First-principles data

According to PBE, Ta2Ru2IrCo3 (C2/m) (+1.5% biaxial strain in the (001) plane, other dimensions held) has a DOS within ~0.2 eV of EF of 1.003 states/eV per atom.
At the GFN1-xTB (tight binding) level, WMo2VS8 (Pmm2) shows a mean atomic volume of 16.8 Å³/atom.
According to PET-OMat-S (machine-learned potential), sodium ferrite (NaFeO₂) (C2/m, monoclinic) (remark: doubtful) has a mean atomic volume of 11.0 Å³/atom. As measured, NaFeO2 (Pna21) has a volume of 13.60 Å³/atom (diffraction).
According to LDA, ZrSSe (R3m, rhombohedral) has a computed band gap of 0.00 eV. As measured, ZrSSe (alloy, P-3m1) has a band gap of 1.32 eV (optical absorption).
At the HSE06@PBE level, ordered PbS₀.₅Se₀.₅ (C2/m, monoclinic) (remark: doubtful: the step to a band edge, which was taken from another method's bands, may not hold here) shows a computed minimum direct band gap of 0.603 eV. In experiments on PbS0.5Se0.5 (alloy, Fm-3m), the band gap is 0.33 eV (300 K).
At the r²SCAN level, CuSn₄ (Ccce, orthorhombic) (remark: doubtful: it includes the strain energy of another functional's geometry) shows a ΔHf of 0.12 eV atom⁻¹.
At the PBEsol level, Mg₄TeSeS₂ (Cm, monoclinic) shows a mean atomic volume of 25.8 Å³/atom.
According to PBE+D3(BJ), elemental selenium (Se) (P3₁21, trigonal) (+2.4% shear deformation between [0001] and [112̄0]) has a frequency of the lowest Γ-point optical mode (negative values denote imaginary frequencies) of 125.8 cm⁻¹.
At the r²SCAN level, B20 manganese monogermanide shows a net spin moment of 1.11 μB per atom. Measurements on it find a saturation moment per atom of 1 μB (cubic B20 (FeSi type), ceramic, high-field magnetisation).
At the GFN1-xTB (tight binding) level, Si₃Ge₂Sn (P3m1, trigonal) (+0.5% (0001) biaxial strain) (remark: without LO-TO splitting) shows a highest phonon wavenumber at q = 0 (without LO–TO splitting) of 450 cm⁻¹.
According to MACE-MPA-0 (machine-learned potential), Au₂AgSn (Amm2, orthorhombic) has a Hill-averaged shear modulus GH of 9.58 GPa, a polycrystalline Young's modulus (Hill) of 27.65 GPa, a VRH Poisson's ratio of 0.442, a longitudinal acoustic velocity (polycrystalline average) of 2.658 km/s, a polycrystalline transverse sound velocity of 0.855 km/s and an elastic Debye temperature θD of 107.4 K.
According to r²SCAN, a freestanding sheet of tungsten disulphide (WS₂) (biaxial in-plane strain ε = +0.75%) has an ionization energy of 5.85 eV.
According to LDA, VMoN₂ (P4/mmm, tetragonal) (at 9 gigapascals) (remark: doubtful) has an average band velocity magnitude at EF of 4.099 10⁵ m/s and a maximum local spin moment of 0.000 μB.
According to PBEsol, PdCoOS (R3m, rhombohedral) (ε_biax = +2% in the (112̄0) plane, all other strains zero) has an average band velocity magnitude at EF of 2.506 10⁵ m/s, an E_strained − E_unstrained of 13.88 meV per atom and an average of the two in-plane principal stresses (tension taken as positive) of 8.601 GPa.
At the HSE06@PBE level, a freestanding sheet of Ge₂Bi₃SbTe₈ (biaxial in-plane strain ε = +3%) shows a conduction band minimum below the vacuum level of 4.39 eV.
At the LDA (VWN)+SOC level, anatase-type zirconium oxide (I4₁/amd, tetragonal) (+2% (001) biaxial strain) shows a computed minimum direct band gap of 3.855 eV. In experiments on unstrained ZrO2 (monoclinic, P21/c), the smallest direct gap is 5.3 eV (electron energy loss spectroscopy).
At the PBEsol level, GaAlB₂N₄ (Cm, monoclinic) shows a mean atomic volume of 8.3 Å³/atom.
At the PET-OMat-S (machine-learned potential) level, ordered Ge₀.₁₂₅Si₀.₈₇₅ (P4̄m2, tetragonal) shows a bulk elastic modulus of 84 GPa.
At the PBEsol level, Ba₂F₃Cl (R3m, rhombohedral) shows a calculated density of 4.328 g cm⁻³, a mean nearest-neighbour distance of 2.639 angstrom, a lattice constant a of 4.386 angstrom, a cell length c of 25.36 angstrom and a first-shell ⟨d⟩ at the Ba site of 2.649 angstrom.
According to GLLB-SC, ordered GeS₀.₅Se₀.₅ (Pmn2₁, orthorhombic) (-0.5% (010) biaxial strain) has a harmonic mean of the directional hole effective masses of 0.302 m₀.
According to r²SCAN, a freestanding sheet of ordered Hf₀.₇₅Zr₀.₂₅Se₂ (uniaxial strain of +6% parallel to the shortest primitive vector) has an effective mass of electrons of 0.38 m₀.
At the PBE+U level, Cr₂As₂O₇ (C2/m, monoclinic) shows a ΔHf of -1.82 eV atom⁻¹.
At the LDA level, NbPtS₄ (P2/m, monoclinic) (at 1 gigapascals) shows a DOS within ~0.2 eV of EF of 0.621 states/eV per atom.
According to WC, ZrTa₂MoSi₈ (C222, orthorhombic) (remark: doubtful: it includes the strain energy of another functional's geometry) has a ΔHf of -0.52 eV atom⁻¹.